| compound | symmetry | case | measured | theory | result |
|---|---|---|---|---|---|
| beta-caesium chloride | - | - | volume 43.24 Å³/atom (diffraction) | PET-OMat-S+D3(BJ) (machine-learned potential) | volume 42.5 Å3/atom |
| La3ScO6 | Pm, #6 | in the La3YO6 lattice | - | r²SCAN | average nearest-neighbor distance ⟨d_NN⟩ 2.241 Å; ⟨d⟩ from the Sc site to its 4 NNs 2.040 Å |
| CaMnSi | P4/nmm, #129 | +0.75% axial strain in the [001] direction | unstrained CaMnSi (P4/nmm): ordered moment 2.84 μB (powder, for Mn, neutron diffraction) | DFT-LDA | density of states within about 0.2 eV of the Fermi energy 0.751 states/eV per atom; degree of spin polarisation around E_F -4.47 %; maximum spin magnetic moment on a single atom 1.885 Bohr magnetons |
| Rb5AgTe3 | P-62m, #189 | - | - | GGA-PBEsol | m_e* 0.24 mₑ |
| CuAlCr4S8 | F-43m, #216 | - | - | DFT-LDA | magnetic moment 0.85 μB per atom |
| LiAgPtSn | F-43m, #216 | - | - | MACE-MPA-0 (machine-learned potential) | lowest zone-center optical phonon frequency (negative if imaginary) 111.8 1/cm |
| Fe2CoNi | P4/mmm, #123 | under biaxial strain of -1% in the (100) plane | - | TPSS | density of states within about 0.2 eV of the Fermi energy 1.118 states/eV per atom; mean carrier speed at the Fermi energy 2.525 10⁵ m/s; degree of spin polarisation around E_F -75.02 %; maximum spin magnetic moment on a single atom 2.703 Bohr magnetons |
| NaMn2InTe4 | I-42m, #121 | - | - | GGA-PBE | maximum spin magnetic moment on a single atom 4.016 Bohr magnetons |
| MgNiO2 | R-3m, #166 | - | - | GGA-PBEsol | maximum spin magnetic moment on a single atom 1.511 Bohr magnetons |
| tin(IV) oxide | P3221, #154 | - | SnO2 (P42/mnm): volume 11.92 Å³/atom (diffraction) | r²SCAN | volume 16.7 Å3/atom |
| Cs4TiGeCl12 | R-3m, #166 | - | - | SevenNet-0 (machine-learned potential) | Hill shear modulus 2.62 GPa; Hill-averaged Young's modulus 7.18 GPa; elastic stiffness coefficient c11 13.03 GPa; elastic stiffness coefficient c12 7.45 GPa; elastic stiffness coefficient c13 7.03 GPa; elastic stiffness coefficient c33 13.30 GPa |
| B2NAs | P3m1, #156 | - | - | GGA-PBE | volume 9.9 Å3/atom |